Within vdW-DF3-opt2, C8H19AlCl2N2 (space group P2_1) (remark: doubtful: it includes the strain energy of another functional's geometry) is found to have a ΔE_f of -0.3 eV/atom. CeFeGe2 (space group Cmcm) was studied in DFT (r2SCAN), where its lattice parameter a equals 4.154 Å, its b equals 16.82 Å, its c-axis length equals 4.159 Å, its density equals 7.798 g/cc and its avg. NN distance r_NN equals 2.512 Å. LuScMn4C4 (space group F222) was studied in MVS, where its density of states within about 0.2 eV of the Fermi energy equals 0.734 states/eV per atom. Within DFT-PBEsol, VMnFeGa (space group F-43m) (+2.4% axial strain in the [111] direction) is found to have a net magnetic moment μ of 0.2 μ_B/atom. When unstrained VMnFeGa (alloy, disordered L2_1-type Heusler, Fe/Mn mixed 50:50, Fm-3m) is measured, the saturation moment per atom is 0.23 μB (5 K, isothermal magnetization). Within SCAN0, SrPbMgH6 (space group P3m1) is found to have a calculated band gap of 3.1 eV. Within HSEsol, BaRuO3 (space group P21/m) is found to have a calculated direct gap E_g,dir of 1.481 eV, a polycrystalline shear modulus in the Voigt-Reuss-Hill approximation of 66.54 GPa, a Hill-averaged Young's modulus of 172.8 GPa, a VRH Poisson's ratio of 0.298, a speed of sound (longitudinal, polycrystalline) of 5.700 km/s and a transverse sound velocity v_t of the polycrystalline aggregate of 3.057 km/s. Within DFT (r2SCAN), magnesium hexafluorotitanate (MgTiF6) (space group Fm-3m) is found to have a ΔE_f of -3.8 eV/atom. Rh2CuGe (space group Fm-3m) was studied in vdW-DF3-opt2, where its density of states within about 0.2 eV of the Fermi energy equals 0.395 states/eV per atom, its average Fermi velocity equals 5.144 10⁵ m/s, its polycrystalline shear modulus in the Voigt-Reuss-Hill approximation equals 71.77 GPa, its Hill-averaged Young's modulus equals 194.0 GPa, its second-order elastic constant C11 equals 289.9 GPa and its second-order elastic constant C12 equals 181.5 GPa. Pt4Co4Si3Ge (space group Pm) was studied in PET-OMat-S (machine-learned potential), where its bulk elastic modulus equals 193 GPa. Fe2CoPd3 (space group P2/m) was studied in DFT (r2SCAN), where its density equals 9.983 g/cc, its avg. NN distance r_NN equals 2.656 Å, its lattice parameter a equals 4.592 Å, its b equals 2.704 Å, its c-axis length equals 6.567 Å and its conventional-cell β equals 92.01 degrees. Within DFT (LDA), ordered AlAs0.75Sb0.25 (space group P-4m2) (remark: doubtful: it includes the strain energy of another functional's geometry) is found to have a ΔE_f of -0.4 eV/atom. Hf2SiGeO8 (space group Cmmm) was studied in hybrid DFT (HSE06) (remark: doubtful: it includes the strain energy of another functional's geometry), where its ΔE_f equals -2.9 eV/atom. FePt3 (space group I4/mmm) (under biaxial strain of +0.75% in the (001) plane) was studied in HSE12s (remark: doubtful), where its V/N equals 15 Å^3/atom. Measurements on unstrained FePt3 (Pm-3m) find a volume of 14.42 Å³/atom (diffraction). Within r²SCAN+rVV10, SiTe2 (space group Pa-3) (+0.8% uniaxial strain along [111]) is found to have a density of states within about 0.4 eV of the Fermi energy of 0.556 states/eV per atom. Au2GeS3 (space group Imm2) was studied in DFT (r2SCAN), where its density of states within about 0.2 eV of the Fermi energy equals 0.217 states/eV per atom. Within hybrid DFT (HSE06), Sc2SbS (space group Pmmn) is found to have a V/N of 22 Å^3/atom.